Q: What does r2SCAN meta-GGA give for Ca3MgC8 in Immm (remark: doubtful: the cell and its end members may not have kept one structure)?
A: The excess enthalpy over a mechanical mixture of P42/mnm MgC₂ and P42/mnm CaC₂ is 32.79 meV/atom.

Q: What does GGA-PBEsol give for tetragonal strontium manganese tin oxide (Sr₂MnSnO₆) in I4/m (-2.4% (001) biaxial strain)?
A: The total magnetic moment per atom is 0.3 μ_B/atom.

Task: estimate the r2SCAN meta-GGA result for tetragonal ZnSiBi₂ in I4̄2d (remark: without LO-TO splitting).
Answer: highest Γ-point phonon frequency 305 1/cm

Q: What does PET-OMat-S (machine-learned potential) give for rhombohedral Hf-Ru-Ni compound Hf₂Ru₃Ni in R3̄m?
A: The lowest zone-center optical phonon frequency (negative if imaginary) is 26.03 1/cm.

Task: estimate the GGA-PBEsol result for monoclinic ordered Mg₀.₂₅Cd₀.₂₅Hg₀.₂₅Zn₀.₂₅Te in Pm.
Answer: atomic volume 32 A^3/atom

Task: estimate the DFT-LDA result for monoclinic Nb-Ga compound Nb₅Ga in P2/m (uniaxially strained by -0.75% along [100]).
Answer: electronic density of states near the Fermi level (within about 0.2 eV) 0.889 states/eV per atom

Q: What does r2SCAN+rVV10 give for trigonal ordered GeSSe₀.₅Te₀.₅ in P3m1 (remark: without LO-TO splitting)?
A: The highest Γ-point phonon frequency is 369 1/cm.

Q: What does SevenNet-0 (machine-learned potential) give for cubic rubidium sodium zinc fluoride (Rb₂NaZnF₆) in Fm3̄m?
A: The atomic volume is 16 A^3/atom.

Task: estimate the GGA-PBEsol result for tetragonal Ti-Ta-In compound TiTaIn₂ in P4/mmm (remark: without LO-TO splitting).
Answer: highest Γ-point phonon frequency 227 1/cm

Task: estimate the PET-OMat-S (machine-learned potential) result for orthorhombic Rh-Ni-Cu compound RhNiCu₂ in Pmm2.
Answer: incompressibility 173 GPa

Q: What does PET-MAD-S 1.6 (machine-learned potential) give for orthorhombic ordered AlAs₀.₅Sb₀.₅ in Pmm2?
A: The incompressibility is 58 GPa.

Task: estimate the rVV10 result for trigonal Li₂TeI₆ in P3̄1m.
Answer: direction-averaged hole mass m_h (harmonic mean) 0.974 m_0, G_VRH 8.01 GPa, VRH Young's modulus 20.65 GPa, elastic stiffness constant C11 35.60 GPa and elastic stiffness constant C12 10.80 GPa

Q: What does GGA-PBEsol give for orthorhombic iridium carbide (Ir₂C) in Pnnm?
A: The lowest zone-center optical phonon frequency (negative if imaginary) is 82.35 1/cm.

Q: What does optB88-vdW give for tetragonal titanium niobium silicide (TiNbSi) in P4/nmm?
A: The E_form is -0.5 eV atom⁻¹.

Q: What does MACE-MPA-0 (machine-learned potential) give for MgZrCo4 in F-43m?
A: The incompressibility is 143 GPa.

Task: estimate the PET-OMat-S (machine-learned potential) result for monoclinic Ba₂SrTeS₂ in Cm.
Answer: E_form -1.9 eV atom⁻¹

Task: estimate the r2SCAN meta-GGA result for orthorhombic hafnium germanide (HfGe) in Cmcm.
Answer: electronic density of states near the Fermi level (within about 0.2 eV) 0.326 states/eV per atom, free-carrier plasma energy averaged over all directions 3.785 eV and direction-averaged ρλ 20.91 10⁻¹⁶ Ω m²

Q: What does GGA-PBEsol give for tetragonal AlBP₂ in P4̄m2 (+0.5% (001) biaxial strain) (remark: without LO-TO splitting)?
A: The highest Γ-point phonon frequency is 662 1/cm.

Q: What does PET-OMat-S (machine-learned potential) give for rhombohedral B₂Ga₂Al₃Sb₇ in R3m?
A: The atomic volume is 27 A^3/atom.

Q: What does MS0 give for rhombohedral lead metastannate (PbSnO₃) in R3̄ (pressure: 3 GPa)?
A: The calculated minimum direct energy gap is 3.167 eV.
In experiments on PbSnO3 (Fd-3m) at ambient pressure, the band gap is 2.8 eV (powder, UV-vis diffuse reflectance).

Task: estimate the revTPSS result for trigonal In₄Al₂PAs₅ in P3m1.
Answer: calculated minimum direct energy gap 0.439 eV

Q: What does GGA-PBEsol give for rhombohedral NaNCO in R3m?
A: The lowest zone-center optical phonon frequency (negative if imaginary) is 116.8 1/cm.

Q: What does TM give for tetragonal strontium silver lead sulfide (SrAg₂PbS₄) in I4̄2m (+1.5% [100] uniaxial strain, lateral dimensions fixed)?
A: The electronic density of states near the Fermi level (within about 0.2 eV) is 0.580 states/eV per atom.

Q: What does GGA-PBEsol give for rhombohedral nickel cobalt selenide (NiCoSe₂) in R3̄m?
A: The total magnetic moment per atom is 0.1 μ_B/atom.